Computed values

| Crystal | Space group | System | experimental value | Method | Remark | Result |
|---|---|---|---|---|---|---|
| MnNiC2O6 | R-3, no. 148 | - | - | PET-OMat-S (machine-learned potential) | - | B0 109 GPa |
| Cu6SeS5 | Cm, no. 8 | - | - | rSCAN | doubtful: it includes the strain energy of another functional's geometry | enthalpy of formation -0.28 eV/atom |
| AuInSe2 | P3m1, no. 156 | - | - | PET-MAD-S 1.6 (machine-learned potential) | without LO-TO splitting | maximum zone-center phonon frequency (no LO-TO splitting) 217 cm^-1 |
| tetragonal Mn3Ga | - | - | ordered moment 3 μB (powder, for Mn, neutron diffraction) | LDA | - | near-Fermi-level density of states (DOS, window half-width ≈ 0.2 eV) 1.049 states/eV per atom; average Fermi velocity 2.466 10⁵ m/s; spin polarization around the Fermi energy -40.31 %; maximum local spin moment 2.221 μ_B |
| K4ZnBiAs | R3m | +0.5% biaxial strain in the (10-10) plane | - | PET-OMAD-S (machine-learned potential) | - | strain energy Es 0.153 meV per atom; average in-plane stress (tensile positive) 0.133 GPa |
| HfZr2Al | Fm-3m | - | - | PET-OMat-S (machine-learned potential) | without LO-TO splitting | maximum zone-center phonon frequency (no LO-TO splitting) 238 cm^-1 |
| ordered Ta0.5Nb0.5N | C2/m, no. 12 | -2.4% uniaxial strain along [100], other dimensions held | - | r²SCAN | - | near-Fermi-level density of states (DOS, window half-width ≈ 0.2 eV) 0.304 states/eV per atom; strain energy Es 10.38 meV per atom; uniaxial stress (tension positive) -12.72 GPa |
| Hg5SeTe4 | Cm | +1% biaxial strain in the (001) plane | - | RPBE | - | strain energy Es 1.041 meV per atom; average in-plane stress (tensile positive) 0.447 GPa |
| W2Se3Te | - | sheet, -2% biaxial strain in its plane | - | Stillinger-Weber (force field) | - | strain energy Es 11.78 meV per atom; average in-plane stress (tensile positive) -3.025 N/m |
| In3Ga3S2Se4 | - | 2D slab | - | GGA-PBE | - | ionization potential 5.90 eV |
| L21 YAu2In | - | - | volume 20.47 Å³/atom (diffraction) | MACE-MPA-0 (machine-learned potential) | - | volume 21.6 Å³/atom |
| wurtzite cadmium sulphide | - | -2.4% uniaxial strain along [11-20], other dimensions held | unstrained CdS (wurtzite, P63mc): band gap 2.42 eV (at Γ) | PBE0 | - | calculated E_gap 2.72 eV |
| WTi3Si4 | Pm, no. 6 | - | - | PET-MAD-S 1.6 (machine-learned potential) | - | enthalpy of formation -0.61 eV/atom |
| 2H-MoTe2 | P63/mmc | +1.5% biaxial strain in the (0001) plane | - | rev-vdW-DF2 | - | lattice strain perpendicular to the (0001) planes -0.781 % |
| cadmium gallate | R3m, no. 160 | +4.5% shear strain between [1-100] and [0001] | - | GGA-PBEsol | - | strain energy Es 0.443 meV per atom; shear stress component 0.540 GPa |
| Cu5Ge2 | R-3m | - | - | GGA-PBEsol | - | enthalpy of formation 0.05 eV/atom |
| PbAl2TiO6 | R32 | - | - | TPSS | doubtful: it includes the strain energy of another functional's geometry | enthalpy of formation -2.45 eV/atom |
| ZrTiO4 | Cmmm | +1% biaxial strain in the (001) plane | unstrained ZrTiO4 (orthorhombic, Pbcn): density 5.15 g/cm³ (theoretical density from unit cell) | GGA-PBEsol | - | lattice parameter along the a axis 6.708 Å; cell parameter along the b axis 6.774 Å; lattice constant c 3.087 Å; density 4.808 g cm⁻³; average nearest-neighbor distance 1.996 Å; d_min(Ti–first shell) 1.973 Å |
| MgAlSi | P4/nmm, no. 129 | - | - | SevenNet-l3i5 (machine-learned potential) | - | enthalpy of formation -0.01 eV/atom |
| ordered In0.5Ga0.5N | P3m1, no. 156 | -4.5% uniaxial strain along [1-100] | - | GFN1-xTB (tight binding) | - | lowest optical-branch frequency at the BZ center (negative for an imaginary mode) 78.05 cm^-1 |
| PtCu5 | C2/m, no. 12 | - | - | GGA-PBEsol | - | density 11.74 g cm⁻³; average nearest-neighbor distance 2.513 Å; lattice parameter along the a axis 13.05 Å; cell parameter along the b axis 2.669 Å; lattice constant c 4.365 Å; lattice parameter β (conventional cell) 107.4 degrees |
| Na2Ti3Cl8 | R3m | - | - | PET-MAD-S 1.6 (machine-learned potential) | - | enthalpy of formation -1.84 eV/atom |
| CuZr | Cm, no. 8 | - | - | MACE-MPA-0 (machine-learned potential) | - | volume 17.8 Å³/atom |
| lithium bismuthate | R-3c, no. 167 | on the lattice of LiNbO3 | - | LDA | - | me* 0.55 m0 |